DFT results

## Mg₅Zn₃Se₆Te₂ (P1, #1)
LDA results
calculated band gap Eg: 1.55 eV

## CuPt-type Ga₂AsSb(112̄0) surface, 10.4 Å film
revPBE results
remark: doubtful: it includes the strain energy of another functional's geometry
surface energy σ: 0.38 J/m²

## 2H delafossite CuGaO₂, gallium-site zinc (Zn_Ga), 25% Zn
PBEsol+U+D3 results
net magnetic moment of the simulation cell (spin only): 1 μ_B
maximum spin magnetic moment on a single atom: 0.266 μ_B

## AlIn₃N₄ (P4̄3m, #215)
optB88-vdW results
B0: 131 GPa

## NbFeB (P31m, #157), neutral boron monovacancy (V_B) (6-fold site), 27-atom cell, from the pure elements
PBEsol results
ΔEf: 2.04 eV

## LiRuGa2, (110) film, about 11 Å thick, with Si for the outermost Ga
LDA results
density of states within about 0.2 eV of the Fermi energy: 0.438 states/eV per atom

## Y₂Al₄InGaN₈ (C2/m, #12)
LDA results
remark: doubtful: it includes the strain energy of another functional's geometry
E_f: -1.43 eV atom⁻¹

## Ti2CN (P4/mmm), (110) surface, 8.6 Å film
PBE results
nearest-neighbor distance averaged over all atoms: 2.076 Å
film thickness t from the outermost nuclear positions: 6.559 Å
smallest interatomic separation: 1.987 Å

## S-phase MgCuAl₂(001) surface, 7.0 Å film
BLYP results
density of states within about 0.2 eV of the Fermi energy: 0.407 states/eV per atom

## PbSnCl₄ (Pmn2₁, #31)
r²SCAN+rVV10 results
remark: doubtful
harmonic mean of the directional hole effective masses: 2.399 m0

## Al₂PAs(112̄0) surface (P3m1, #156), 11.9 Å film
PBE+D3 results
conduction band minimum below the vacuum level: 3.73 eV

## body-centered cubic Mo(001) surface, 7.8 Å film
PBE results
calculated band gap Eg: 0.00 eV
measured: bulk Mo (Im-3m): band gap = 0 eV (a metal, no gap)